PBEsol run on VPt2Ag in P4/mmm finished: elastic Debye temperature = 321.1 K
SevenNet-l3i5 (machine-learned potential) run on palladium boride Pd2B in #140 finished: energy of formation = -0.13 eV/atom
LDA run on TaAu in Pmmn finished: density of states within about 0.2 eV of the Fermi level = 0.478 states/eV per atom, mean Fermi velocity = 4.222 10⁵ m/s, shear modulus (Hill average) = 79.79 GPa, Young's modulus (Hill average) = 214.6 GPa, Poisson's ratio (Hill average) = 0.345, longitudinal speed of sound in a polycrystal = 4.263 km/s
PET-MAD-S 1.6 (machine-learned potential) run on intermetallic PtPd2Cu in #123 finished: lowest optical phonon at the zone centre (negative if imaginary) = 126.4 cm⁻¹
BEEF-vdW run on titanium chromium nitride TiCr3N4 in #221 (remark: not the ground state) finished: Poisson's ratio (Hill average) = 0.216, longitudinal speed of sound in a polycrystal = 8.767 km/s, transverse speed of sound in a polycrystal = 5.275 km/s, elastic Debye temperature = 828.4 K
MACE-MPA-0 (machine-learned potential) run on intermetallic CuPdIn in #12 finished: energy of formation = -0.27 eV/atom
HSE06 run on HfZr3CN2 in #44, lattice parameters set to HfNb3CN2 values finished: calculated band gap = 0.00 eV
PET-MAD-S 1.6 (machine-learned potential) run on In7PAs4Sb2 in R3m finished: volume = 29.8 Å³/atom
EAM (force field) run on intermetallic Ag5Al in #123, at 3 GPa (remark: without LO-TO splitting) finished: top optical phonon = 264 cm-1
LDA run on intermetallic CaMg2Bi2 in #164, (0001)-plane biaxial strain: +0.75% finished: volume = 28.9 Å³/atom; vs experiment: unstrained CaMg2Bi2 (P-3m1): volume 29.76 Å³/atom (diffraction)
HSE06 run on intermetallic WPt2 in #71, at 12 GPa (remark: without LO-TO splitting) finished: top optical phonon = 208 cm-1
HISS run on zirconium cobalt nickel silicide ZrCoNiSi2 in #119, uniaxial [001] strain of +2%, laterally clamped finished: net moment = 0.34 μB/atom